With hybrid DFT (HSE06), we obtain for KTO (KTaO3) (space group R-3) a calculated band gap E_g of 6.23 eV. As measured, KTaO3 (Pm-3m) has a band gap of 3.55 eV (295 K, spectroscopic ellipsometry).
With hybrid DFT (HSE06), we obtain for B3 aluminium phosphide (biaxially strained by +1.5% in the (111) plane) a calculated band gap E_g of 2.22 eV. Measurements on unstrained AlP (F-43m) find a band gap of 2.45 eV (300 K).
Calculations on ZrTa3Si4Te4 (space group I4mm) (-1.2% biaxial strain in the (001) plane) with GAM yield a calculated band gap E_g of 0.00 eV.
Calculations on NbZr3CN3 (space group Pmm2) with AM05 yield a calculated band gap E_g of 0.00 eV.
With hybrid DFT (HSE06), we obtain for Na2SnF6 (space group P-31m) a calculated band gap E_g of 7.73 eV.
With hybrid DFT (HSE06), we obtain for VPbO2 (space group R-3m) ([11-20] axis strained by +2%, remaining dimensions unchanged) a calculated band gap E_g of 0.00 eV.
With hybrid DFT (HSE06), we obtain for Zr2ZnIn (space group Pmmm) a calculated band gap E_g of 0.00 eV.
With DFT-PBEsol, we obtain for Nb2WAl3 (space group R-3m) a calculated band gap E_g of 0.00 eV.